DFT (PBEsol) gives Ti6AgGe in P-6m2 (remark: doubtful) a phonon-limited basal-plane resistivity at 300 K of 89.81 μΩ-cm, a phonon resistivity ρ_ph parallel to c at T = 300 K of 169.6 μΩ-cm, an electron-phonon interaction constant lambda of 0.371 and an electron MFP at 300 K of 2.097 nm.

r2SCAN meta-GGA predicts that Ta2Nb3C2N3 in P-6m2 (in the unit cell of Ta2Mo3C2N3) has a phonon-limited basal-plane resistivity at 300 K of 20.32 μΩ-cm, a phonon resistivity ρ_ph parallel to c at T = 300 K of 158.8 μΩ-cm, an electron-phonon interaction constant lambda of 0.423 and an electron MFP at 300 K of 5.532 nm.

r2SCAN meta-GGA predicts that Ta4ZnGeC2 in P-6m2 (in the unit cell of V4ZnGeC2) has a phonon-limited basal-plane resistivity at 300 K of 28.82 μΩ-cm, a phonon resistivity ρ_ph parallel to c at T = 300 K of 48.92 μΩ-cm, an electron-phonon interaction constant lambda of 0.642 and an electron MFP at 300 K of 4.098 nm.

DFT (PBEsol) gives Cu in Fm-3m (+1% uniaxial deformation along [001]) a phonon-limited basal-plane resistivity at 300 K of 1.658 μΩ-cm, a phonon resistivity ρ_ph parallel to c at T = 300 K of 1.651 μΩ-cm, an electron-phonon interaction constant lambda of 0.120 and an electron MFP at 300 K of 40.87 nm. As measured, unstrained Cu (Fm-3m) has an electron–phonon coupling constant of 0.13 (tunnelling). As measured, unstrained Cu (fcc, Fm-3m) has a resistivity of 1.7 μΩ cm (293 K) and a resistivity of 1.71 μΩ cm (300 K).

r2SCAN meta-GGA gives TiZrGe in P4/nmm a phonon-limited basal-plane resistivity at 300 K of 44.26 μΩ-cm, a phonon resistivity ρ_ph parallel to c at T = 300 K of 72.88 μΩ-cm, an electron-phonon interaction constant lambda of 0.589 and an electron MFP at 300 K of 3.127 nm.

r2SCAN meta-GGA gives YPt3P in I4mm a phonon-limited basal-plane resistivity at 300 K of 23.21 μΩ-cm, a phonon resistivity ρ_ph parallel to c at T = 300 K of 24.82 μΩ-cm, an electron-phonon interaction constant lambda of 0.315 and an electron MFP at 300 K of 7.806 nm.

DFT (PBEsol) predicts that TiPtAl2 in P4/mmm (in the unit cell of TiNiAl2) has a phonon-limited basal-plane resistivity at 300 K of 17.71 μΩ-cm, a phonon resistivity ρ_ph parallel to c at T = 300 K of 16.22 μΩ-cm, an electron-phonon interaction constant lambda of 0.228 and an electron MFP at 300 K of 16.11 nm.

r2SCAN meta-GGA gives SrGa2 in P6/mmm a phonon-limited basal-plane resistivity at 300 K of 22.73 μΩ-cm, a phonon resistivity ρ_ph parallel to c at T = 300 K of 55.56 μΩ-cm, an electron-phonon interaction constant lambda of 0.353 and an electron MFP at 300 K of 8.123 nm.

r2SCAN meta-GGA predicts that ZrPd2Au in I4/mmm has a phonon-limited basal-plane resistivity at 300 K of 9.596 μΩ-cm, a phonon resistivity ρ_ph parallel to c at T = 300 K of 11.33 μΩ-cm, an electron-phonon interaction constant lambda of 0.173 and an electron MFP at 300 K of 16.03 nm.

DFT (PBEsol) gives LaHfP2 in R-3m (in the unit cell of SrHfP2) a phonon-limited basal-plane resistivity at 300 K of 18.09 μΩ-cm, a phonon resistivity ρ_ph parallel to c at T = 300 K of 21.02 μΩ-cm, an electron-phonon interaction constant lambda of 0.325 and an electron MFP at 300 K of 8.403 nm.

DFT (PBEsol) gives TiPt5P in P4/mmm (in the unit cell of ScPt5P) a phonon-limited basal-plane resistivity at 300 K of 60.88 μΩ-cm, a phonon resistivity ρ_ph parallel to c at T = 300 K of 97.77 μΩ-cm, an electron-phonon interaction constant lambda of 0.423 and an electron MFP at 300 K of 3.261 nm.